Simulation summary

With GGA-PBE, we obtain for ordered MgSn0.5Si0.5As2 (C2) a volume of 26 Å³ per atom.
With MACE-MPA-0 (machine-learned potential), we obtain for Hf4SnO10 (C2/m) a bulk modulus of 247 GPa.
Calculations on Na2CO3 (C2/m) ((001) in-plane biaxial strain of +2.4%) with DFT-LDA yield an energy relative to the unstrained cell of 5.090 meV/atom and a mean in-plane stress, positive in tension of 3.117 GPa.
With HSE06@PBE, we obtain for BaGaBO3Cl2 (P63/m) a theoretical band gap of 5.9 eV.
Calculations on ordered ZrS1.5Te0.5 (Pmn21) with SCAN (remark: doubtful) yield a density of states within about 0.4 eV of the Fermi level of 0.274 states/eV per atom.
Calculations on CoCuIn (P3m1) ((0001) in-plane biaxial strain of -1%) with DFT-LDA yield a strain normal to the (0001) plane of 0.732 %.
Calculations on corundum-type In2O3 (R-3c) with PET-OMAD-S+D3(BJ) (machine-learned potential) yield a volume of 13 Å³ per atom. Measurements on it find a volume of 12.61 Å³/atom (diffraction).
With revTPSS, we obtain for Ni4AgCuSn2 (P4/mmm) a density of states within about 0.2 eV of the Fermi level of 0.560 states/eV per atom.
With SevenNet-l3i5 (machine-learned potential), we obtain for RbCd2BO3F2 (R32) a formation energy of -2.0 eV per atom.
With PET-OMat-S (machine-learned potential), we obtain for Mn3Zn2Al (P4/mmm) a formation energy of -0.1 eV per atom.
Calculations on La3NbO7 (Cmcm) (-1.2% uniaxial strain parallel to [100]) with HSE06@PBE yield a theoretical band gap of 4.8 eV. When unstrained La3NbO7 (phase not stated) is measured, the band gap is 3.9 eV (powder).
With PBE+D3(BJ), we obtain for HfSeTe (P2/m) (+1.2% uniaxial strain along [100]) a longest distance from Te to its first shell of neighbours of 2.870 Å and a mean transverse strain of -0.114 %.
With PET-OMat-S (machine-learned potential), we obtain for Cd6Se5Te (P3m1) a bulk modulus of 42 GPa.
Calculations on tetragonal PbTiO3 (+2.4% uniaxial strain parallel to [110]) with DFT-LDA yield a volume of 12 Å³ per atom. In experiments on unstrained PbTiO3 (P4mm), the volume is 12.68 Å³/atom (298 K, diffraction).
With PBE+D3(BJ), we obtain for CuIn2PS2 (I-4m2) a volume of 23 Å³ per atom.
With DFT-LDA, we obtain for ordered Ga0.5Al0.5N (P3m1) ((11-20) in-plane biaxial strain of +1.5%) a volume of 11 Å³ per atom.